| Formula | Space group | Case | Method | Remark | Static k value | experiment |
|---|---|---|---|---|---|---|
| Mg2ZnO3 | P-3m1 | -3.6% uniaxial strain along [0001] | GGA-PBE | - | 14 | - |
| orthorhombic perovskite NaO₃Ta | #62 | at 6 gigapascals | GGA-PBEsol | - | 83 | NaO3Ta (Pnma) at ambient pressure: static permittivity 113.8 (polycrystal, microwave measurement at 3.52 GHz) |
| Mg₅O₇Zn₂ | #12 | +3% uniaxial strain parallel to [010] | r²SCAN | - | 15 | - |
| 4H-CdI2 | P63mc | - | PBE+D3(BJ) | - | 11 | CdI2 (phase not stated): static permittivity 5.4 (along c, infrared reflectivity) |
| YSi2TaO8 | I-4m2 | +3% shear strain between [001] and [110] | GGA-PBEsol | - | 13 | - |
| SnSiO4 | I-4 | - | GGA-PBE | - | 5 | - |
| InGa3P4 | R3m | -1.5% biaxial strain in the (0001) plane | GGA-PBEsol | doubtful | 13 | - |
| RuSe2 | Pnnm | - | GGA-PBEsol | doubtful | 26 | - |
| F₆InLiTl₂ | #225 | -1% uniaxial strain parallel to [001] | GGA-PBE | - | 32 | - |
| BGa₅P₆ | #8 | - | GGA-PBEsol | - | 13 | - |
| SnF2 | P41212 | +2% biaxial strain in the (110) plane | GGA-PBE | - | 13 | - |
| CaMg₂Sb₂ | #164 | - | GGA-PBE | - | 18 | - |
| Al₂As₃In | #44 | - | GGA-PBEsol | doubtful | 13 | - |
| zinc-blende ScN | F-43m | - | GGA-PBEsol | - | 13 | ScN (Fm-3m): static permittivity 29.5 (film, spectroscopic ellipsometry) |
| O₅SnW | #26 | - | r²SCAN | - | 8 | - |
| Mg₃O₄Zn | #221 | +1.6% biaxial strain parallel to (001) | GGA-PBE | - | 16 | - |